We ran DFT-r2SCAN on TiRuO<sub>4</sub> (space group Cmmm) (remark: doubtful) and found that its average volume per atom is 11 Å³/atom.
When VTaC (space group P3m1) is calculated with PET-OMat-S (machine-learned potential), the elastic modulus C<sub>44</sub> is 72.59 GPa, the polycrystalline Poisson's ratio ν (Hill average) is 0.312, the polycrystalline P-wave velocity is 5.663 km/s, the transverse elastic wave velocity in the polycrystal is 2.959 km/s and the θ<sub>D</sub> from the mean sound velocity is 425.0 K.
We ran DFT-PBEsol on niobium phosphide (NbP) (space group P-6m2) and found that its enthalpy of formation is -1.1 eV atom⁻¹.
We ran DFT-HSE06 on Al4PAs3 (space group Amm2) (+2.25% biaxial strain in the (001) plane, other dimensions held) and found that its computed lowest direct bandgap is 2.068 eV.
We ran LAK on VInO<sub>3</sub> (space group R3c) (-3.6% strain applied along the [0001] axis) and found that its total magnetic moment per atom is 0.4 μ_B/atom.
We ran PW91 on Ta2CuAl (space group Pmmm) (remark: doubtful) and found that its average Fermi velocity is 3.678 10⁵ m/s.
When indium(I) bromide (InBr) (space group Cmcm) is calculated with DFT-PBEsol, the bulk modulus B is 22 GPa.
In the lab, HfN (Fm-3m) shows a C44 of 150 GPa (295 K, neutron scattering), a Poisson's ratio of 0.28 (sound velocity) and a Debye temperature of 421 K (B1, calorimetric, computed per mole of metal atoms, not per mole of all atoms, low-temperature specific heat). We ran DFT-PBE on rock-salt hafnium nitride (space group Fm-3m) and found that its elastic modulus C<sub>44</sub> is 118.3 GPa, its polycrystalline Poisson's ratio ν (Hill average) is 0.255, its polycrystalline P-wave velocity is 5.912 km/s, its transverse elastic wave velocity in the polycrystal is 3.389 km/s and its θ<sub>D</sub> from the mean sound velocity is 492.4 K.
When InCoNi (space group P6<sub>3</sub>/mmc) is calculated with DFT-PBE, the total magnetic moment per atom is 0.3 μ_B/atom.
When ZnCdS<sub>2</sub> (space group P3m1) (-0.75% strain applied along the [1-100] axis) is calculated with GLLB-SC, the hole effective mass (harmonic mean over directions) is 0.496 mₑ.
We ran LDA+U on MnVBa<sub>3</sub>O<sub>8</sub> (space group R3m) and found that its total magnetic moment per atom is 0.2 μ_B/atom.
When Zn3CdO4 (alloy, P63mc) is measured, the band gap is 2.46 eV (film, near-band-edge luminescence). When Zn<sub>3</sub>CdO<sub>4</sub> (space group P3m1) (+4.5% strain applied along the [0001] axis) is calculated with PBE+D2 (remark: doubtful: the gap is so narrow that the bands may be crossed or inverted), the computed bandgap is 0.1 eV.
When AlGa<sub>2</sub>Sb<sub>3</sub> (space group Imm2) (-2% strain applied along the [100] axis) is calculated with DFT-PBEsol, the lattice constant a is 4.255 Å, the b is 13.02 Å, the c-axis lattice parameter is 6.177 Å, the density ρ is 5.160 g/cm3, the mean nearest-neighbor separation is 2.639 Å and the shortest Al–neighbor distance in the first coordination shell is 2.650 Å.
When Pd6Ge2Si (space group P-6) (+1.5% biaxial strain in the (0001) plane, other dimensions held) is calculated with revPBE, the average DOS within approximately ±0.2 eV of the Fermi level is 0.226 states/eV per atom.
We ran HSE06@PBE on Zn<sub>2</sub>HgCdS<sub>4</sub> (space group P3m1) (external pressure of 2 GPa) and found that its computed bandgap is 1.7 eV.
We ran GW (G0W0 from PBE) on HgF2 (space group Fm-3m) (at 5 GPa) and found that its computed bandgap is 2.7 eV.
When Sn<sub>2</sub>MnPb<sub>2</sub>O<sub>8</sub> (space group P2<sub>1</sub>/m) is calculated with PBE+U, the total magnetic moment per atom is 0.0 μ_B/atom.
We ran DFT-PBE on Ga<sub>3</sub>InAl<sub>2</sub>N<sub>6</sub> (space group P31m) and found that its electron effective mass m* is 0.21 mₑ.
Experimentally, unstrained CdTe (F-43m) has a band gap of 1.45 eV (bulk). When cinnabar-type cadmium telluride (biaxial ε<sub>∥</sub> = -1.5%, (0001) plane) is calculated with PBE+D3(BJ), the computed bandgap is 0.6 eV.
When TiSnPb<sub>2</sub>O<sub>6</sub> (space group I4mm) is calculated with DFT-PBEsol, the average volume per atom is 13 Å³/atom.
We ran PBE+D3(BJ) on Au6GaAlF12 (space group R-3m) (remark: doubtful: the gap is so narrow that the bands may be crossed or inverted) and found that its computed bandgap is 0.1 eV.
As measured, GeFe2O4 (Fd-3m) has an ordered moment of 4.05 μB (for Fe, 1.8 K, neutron powder diffraction). When brunogeierite (GeFe<sub>2</sub>O<sub>4</sub>) is calculated with DFT-HSE06, the maximum site-projected spin moment is 3.494 μ_B.
When AgInTe2 (space group I-42d) is calculated with MACE-MPA-0+D3(BJ) (machine-learned potential), the lowest q = 0 optical phonon frequency ν<sub>opt</sub> (minus sign if imaginary) is 23.45 cm⁻¹.
We ran PET-MAD-S 1.6 (machine-learned potential) on KRbAs<sub>2</sub>F<sub>12</sub> (space group P-1) and found that its bulk modulus B is 20 GPa.